First-principles data

MgCo2In in Fm-3m, No. 225; PBEsol; mean density of states in a window of roughly ±0.2 eV centred on EF 0.945 states/eV per atom; mean carrier speed at the Fermi energy 2.668 10⁵ m/s; GH 77.17 GPa; Hill-averaged Young's modulus 194.5 GPa; second-order elastic constant C11 198.9 GPa; second-order elastic constant C12 103.5 GPa
4H-tin(IV) sulfide; rev-vdW-DF2 (remark: without LO-TO splitting); highest Γ-point phonon frequency 344 cm-1 [measured: SnS2 (P-3m1): highest zone-centre phonon 339 cm⁻¹ (single crystal, room-temperature far-infrared reflectivity)]
Ag2RbPS4 in I-42m, No. 121; SOGGA; lowest optical phonon frequency at Γ (imaginary shown as negative) 25.70 cm-1; ε∞ (isotropic average) 6.373; mean long-wavelength refractive index 2.525; birefringence Δn (ne − no) -0.166
Pb3GeSe4 in P4/mmm, No. 123; PBEsol; lowest optical phonon frequency at Γ (imaginary shown as negative) -108.8 cm-1
Ca2ZnNi2 in Immm, No. 71; HSE06; volume 19.4 Å3/atom
Ca2BiInS5 in Cmc21; PBEsol; static dielectric constant 31.2
SrCuTeF in P4/nmm, No. 129, -2.4% [100] uniaxial strain; rev-vdW-DF2; volume 20.7 Å3/atom
LaNi3Ag2 in Cmmm, No. 65; LDA (remark: doubtful: it includes the strain energy of another functional's geometry); formation energy from the elements -0.16 eV atom⁻¹